First-principles data

[r2SCAN] FePdP (P-62m): atomic volume = 12.8 Å^3/atom
[r²SCAN+rVV10] As2TeS2 (P21/c): atomic volume = 25.9 Å^3/atom
[HSE06+D3] As4S4 (P21/c): atomic volume = 23.1 Å^3/atom; vs experiment: volume = 24.91 Å³/atom (293 K, diffraction)
[r2SCAN] Ti4Si2N7 (P-3m1): atomic volume = 10.0 Å^3/atom
[r²SCAN+U] SrV2O5 (Pmmn): atomic volume = 13.3 Å^3/atom
[r2SCAN] Nb6C5O2 (R-3m): atomic volume = 11.5 Å^3/atom
[r2SCAN] ScHf2N3 (I4/mmm): atomic volume = 11.5 Å^3/atom
[r2SCAN] ScZrZnGa3Al10 (P4mm): atomic volume = 16.4 Å^3/atom
[r2SCAN] Mg3Ta4ReAu4 (P4/mmm): atomic volume = 17.5 Å^3/atom
[r2SCAN] KVWO6 (Pna21): atomic volume = 15.0 Å^3/atom
[HSE06] PtSiS (Pbca): atomic volume = 16.4 Å^3/atom
[r2SCAN] TiMo2Al (Fm-3m): atomic volume = 15.4 Å^3/atom
[r²SCAN+rVV10] C19H52Br (Pmm2): atomic volume = 9.5 Å^3/atom
[r²SCAN+rVV10] Tm3S4 (I4/mmm): atomic volume = 22.0 Å^3/atom
[r2SCAN] Li6Ag3Sn (P4/mmm): atomic volume = 16.8 Å^3/atom
[r2SCAN] W2Si3 (I4/mmm): atomic volume = 13.7 Å^3/atom
[HSE06] La3Cu3Bi4 (I-43d): atomic volume = 25.6 Å^3/atom
[r2SCAN] Ba3Lu2Y2O9 (R3): atomic volume = 16.6 Å^3/atom
[r2SCAN] TlGa8Al3O17 (R3m), non-spin-polarized: atomic volume = 11.6 Å^3/atom
[r2SCAN] Co3Pt (Pm-3m): atomic volume = 12.2 Å^3/atom
[r²SCAN+U] Li2TiO3 (Cmc21): atomic volume = 11.1 Å^3/atom; vs experiment: Li2TiO3 (C2/c): volume = 8.86 Å³/atom (diffraction)
[r²SCAN+U] LuCu2O4 (I41/a): atomic volume = 10.5 Å^3/atom
[r2SCAN] Fe3Ga2Sn (P-6m2): atomic volume = 16.0 Å^3/atom
[r2SCAN] NaZnAlS3 (Cc): atomic volume = 21.9 Å^3/atom